DFT results

Crystal; Symmetry; System; Functional; Remark; Result; measured
cubic Ag₃Pt; Pm3̄m, no. 221; +1.5% biaxial strain in the (001) plane; DFT-PBEsol; -; calculated band gap Eg 0.00 eV; -
cubic CsO₄Cl; F4̄3m, no. 216; -; PET-OMat-S+D3(BJ) (machine-learned potential); -; V/N 20.9 A^3/atom; volume = 21.01 Å³/atom (diffraction)
trigonal Ni₂Al; P3̄m1, no. 164; -; DFT-PBEsol; -; ΔHf -0.51 eV per atom; -
SrCo2P2; I4/mmm; +0.8% uniaxial strain along [001]; DFT-PBEsol; -; net magnetic moment μ 0.12 μB per atom; -
Sn2GeGa; Cm; on the lattice of Sn2GeSi; DFT-PBEsol; -; "mean distance to the closest neighbouring atom 2.708 angstrom; mean distance d_avg of the 5 nearest atoms from the Ga site 2.812 angstrom"; -
monoclinic Sc₂InAlN₄; Cm, no. 8; -; r2SCAN+D3(BJ); -; directional harmonic mean hole mass ⟨1/mh*⟩⁻¹ 0.528 m_e; -
trigonal RbAu₃Se₂; P3̄m1, no. 164; -; DFT-PBEsol; without LO-TO splitting; ω_max(Γ) 248 cm^-1; -
monoclinic chromium(II) iodide; P2₁, no. 4; +4.5% biaxial strain in the (010) plane; SCAN; -; maximum site-projected spin moment 3.822 Bohr magnetons; unstrained CrI2 (Cmc21): ordered moment = 2.95 μB (for Cr, 8 K, time-of-flight neutron powder diffraction)